DFT results

With HSE06, we obtain for Hf substituting for Nb (6-fold site) in Ba2Nb2O7 in Cmc21 (1 in 8) a unit-cell parameter a of 4.024 angstrom, a b-axis length of 5.939 angstrom, a length of lattice vector c of 14.09 angstrom, a doped-site bond distance d_avg, averaged over the 6 nearest neighbours of 2.087 angstrom and a ΔV/V (per-atom volumes) of 0.121 %.
With PBEsol, we obtain for Fe_Cu in ordered ZrCuSiAs0.5P0.5 in P4mm, No. 99 (1 in 8) a unit-cell parameter a of 3.598 angstrom, a length of lattice vector c of 9.391 angstrom, a doped-site bond distance d_avg, averaged over the 8 nearest neighbours of 2.472 angstrom and a ΔV/V (per-atom volumes) of -0.419 %.
With r2SCAN, we obtain for Br_S (site 2 of 3) in Y3CuSiS7 in P63, No. 173 (1 in 14) a unit-cell parameter a of 9.993 angstrom, a length of lattice vector c of 5.670 angstrom, a mean shortest interatomic distance from the doping site of 2.441 angstrom and a ΔV/V (per-atom volumes) of 1.381 %.
Calculations on Ti4GeC2P in P-6m2, No. 187 with r2SCAN yield a unit-cell parameter a of 3.140 angstrom and a length of lattice vector c of 12.15 angstrom.
Calculations on ordered In0.8Al0.2As in I-4, No. 82 with r2SCAN yield a unit-cell parameter a of 9.506 angstrom and a length of lattice vector c of 6.018 angstrom.
Calculations on Sr2B2S5 in P1, No. 1 with r2SCAN yield a unit-cell parameter a of 5.656 angstrom, a b-axis length of 6.086 angstrom and a length of lattice vector c of 7.966 angstrom.
With PBEsol, we obtain for V substituting for Co in Co2FeAl in Fm-3m (1 in 16) (remark: doubtful) a unit-cell parameter a of 5.641 angstrom, a doped-site bond distance d_avg, averaged over the 8 nearest neighbours of 2.478 angstrom and a ΔV/V (per-atom volumes) of 0.768 %.
With PBEsol, we obtain for In substituting for Ga in Ca5PdGa2 in Fmmm (1 in 8) (remark: doubtful: the k-mesh, or the interpolation on it, may be too coarse) a unit-cell parameter a of 10.66 angstrom, a b-axis length of 10.71 angstrom and a length of lattice vector c of 15.31 angstrom.
When HfC (Fm-3m) is measured, a = 4.64 Å (powder, X-ray diffraction) and the density is 12.3 g/cm³ (cubic, 293 K). Calculations on rock-salt hafnium monocarbide with r2SCAN yield a unit-cell parameter a of 4.634 angstrom, a calculated density of 12.71 g/cm³, an average nearest-neighbor distance of 2.317 angstrom and a mean separation ⟨d⟩ between carbon and its 6 closest neighbors of 2.317 angstrom.
Calculations on ZrTi2N3 in P-3m1, No. 164 with r2SCAN yield a unit-cell parameter a of 3.082 angstrom and a length of lattice vector c of 15.09 angstrom.
With r2SCAN, we obtain for LaMn4Al8 in C2/m (remark: not the ground state) a unit-cell parameter a of 10.40 angstrom, a b-axis length of 8.987 angstrom and a length of lattice vector c of 5.229 angstrom.
With r2SCAN, we obtain for HfPdCuIn in F-43m, No. 216 a unit-cell parameter a of 6.457 angstrom.